Task: estimate the HISS+SOC result for rhombohedral AsBiS3 (R3m).
Answer: theoretical lowest direct bandgap 1.323 eV

Task: estimate the DFT (LDA) result for C12H14N4O2 (P21/c).
Answer: theoretical lowest direct bandgap 3.119 eV

Task: estimate the DFT (LDA) result for monoclinic O (oxygen) (C2/m) (at 6 GPa).
Answer: theoretical lowest direct bandgap 0.905 eV

Q: What does SCAN give for AlB3As4 (R3m)?
A: The theoretical lowest direct bandgap is 1.094 eV.

Q: What does GW (G₀W₀@PBEsol) give for orthorhombic Cl2HNa (Pnnm) (+3% uniaxial strain along [010])?
A: The theoretical lowest direct bandgap is 8.240 eV.

Task: estimate the HSE06+D3 result for HfPtO4 (C2/m).
Answer: theoretical lowest direct bandgap 3.587 eV and energy difference ΔE with respect to the I41md phase 175.9 meV/atom

Task: estimate the hybrid DFT (HSE06) result for LiSeAsS (Cm) (-1% biaxial strain in the (100) plane).
Answer: theoretical lowest direct bandgap 0.879 eV and median optical excitation energy 1.641 eV

Experiment gives Cd0.6Zn0.4Te (alloy, F-43m) a band gap of 1.84 eV (film, 4.5 K, exciton photoluminescence plus binding energy).
Q: What does hybrid DFT (HSE06) give for monoclinic ordered Cd0.6Zn0.4Te (Cm) (remark: doubtful: the k-mesh, or the interpolation on it, may be too coarse)?
A: The theoretical lowest direct bandgap is 1.711 eV.